Calculated properties

- BePbSb2 (I-42d, no. 122), biaxial ε_∥ = +1%, (100) plane: r2SCAN-L DOS within ~0.2 eV of E_F 0.119 states/eV per atom, E(ε) − E(0) 1.224 meV atom⁻¹, direction-averaged in-plane stress σ_ip (positive for tension) 0.643 GPa
- V2Mn (I4/mmm, no. 139): DFT-PBEsol DOS within ~0.2 eV of E_F 0.472 states/eV per atom, Fermi-surface average of v_F 5.283 10⁵ m/s, arithmetic mean of the Voigt and Reuss shear moduli 108.5 GPa, Young's modulus E in the Hill approximation 283.1 GPa, C11 445.4 GPa, C12 142.6 GPa
- HfCuAg (I4mm, no. 107), lattice fixed to that of HfAuAg: DFT-HSE06 DOS within ~0.2 eV of E_F 0.321 states/eV per atom, Fermi-surface average of v_F 2.068 10⁵ m/s
- GaAl3N2As2 (Cm): v2-sregTM theoretical E_g 0.00 eV
- SrNi2Al (R-3m): DFT-HSE06 bulk modulus K 67 GPa
- ordered In0.5Ga0.5As0.25P0.75 (C2, no. 5): SCAN+rVV10 E_form -0.36 eV per atom
- MoNbAl2 (P4/mmm, no. 123), lattice fixed to that of TiNbAl2: DFT-PBEsol theoretical E_g 0.00 eV
- BaTiV2O8 (P-3m1, no. 164): PET-OMat-S (machine-learned potential) bulk modulus K 66 GPa
- Sr4BiMoH4 (Cmmm, no. 65): DFT-HSE06 (remark: doubtful: the cell and its end members may not have kept one structure) formation energy referenced to the I4/mmm phases of Sr2BiH2 and Sr2MoH2 -46.81 meV atom⁻¹
- Ga2Sb (P63/mmc, no. 194): SCAN average volume per atom 21.6 Å3/atom
- Al5AsSb4 (R3m): DFT-HSE06 average volume per atom 28.0 Å3/atom
- Sn3Ge (P-4m2): DFT-r2SCAN D_calc 5.554 g/cm^3, average nearest-neighbor distance 2.723 Å, mean bond length at the Ge site for 4-fold coordination 2.693 Å, mean bond length at the Sn site for 4-fold coordination 2.772 Å
- Rb2TiCl2I4 (C2/m, no. 12): DFT-r2SCAN (remark: doubtful) hole eff. mass (directional harmonic avg.) 1.230 mₑ
- VAu4 (I4/mmm, no. 139), biaxial ε_∥ = -1.5%, (001) plane: DFT-r2SCAN DOS within ~0.2 eV of E_F 0.598 states/eV per atom, E(ε) − E(0) 2.782 meV atom⁻¹, direction-averaged in-plane stress σ_ip (positive for tension) -1.785 GPa
- gallium niobate (I-4m2, no. 119): DFT-PBEsol elastic Debye temperature θ_D 445.7 K
- Zn3S2Se (Immm, no. 71): DFT (LDA) E_form -0.67 eV per atom
- Y2NiCuC (P4/mmm, no. 123): DFT-HSE06 C33 237.0 GPa, C44 34.47 GPa, ν_VRH 0.301, longitudinal wave velocity of the polycrystalline aggregate 5.396 km s⁻¹, polycrystalline shear wave velocity 2.880 km s⁻¹, elastic Debye temperature θ_D 367.5 K
- Cs2ScBiTe4 (P2/m, no. 10): PET-MAD-S 1.6 (machine-learned potential) arithmetic mean of the Voigt and Reuss shear moduli 16.89 GPa, Young's modulus E in the Hill approximation 42.19 GPa, Γ-point frequency of the computational cell's topmost phonon branch 190.5 cm⁻¹, ν_VRH 0.249, longitudinal wave velocity of the polycrystalline aggregate 3.028 km s⁻¹, polycrystalline shear wave velocity 1.750 km s⁻¹
- Fe5Rh (C2/m, no. 12): mBEEF DOS within ~0.2 eV of E_F 0.532 states/eV per atom, near-E_F spin polarization -43.90 %, largest on-site spin moment 2.874 Bohr magnetons
- zinc-blende cadmium selenide: AM05 average volume per atom 28.7 Å3/atom [measured: CdSe (P63mc): volume = 28.05 Å³/atom (diffraction)]
- YScCu2 (Fm-3m, no. 225): DFT-PBEsol bulk modulus K 87 GPa
- Lu3CuO6 (P-1, no. 2): N12 theoretical E_g^dir 0.802 eV
- Ru4CoNi5 (P2/m, no. 10): DFT-PBEsol mean bond length at the Co site for 12-fold coordination 2.518 Å, mean bond length at the Ni site for 12-fold coordination 2.544 Å
- W3Ru (Immm, no. 71): DFT-HSE06 E_form 0.16 eV per atom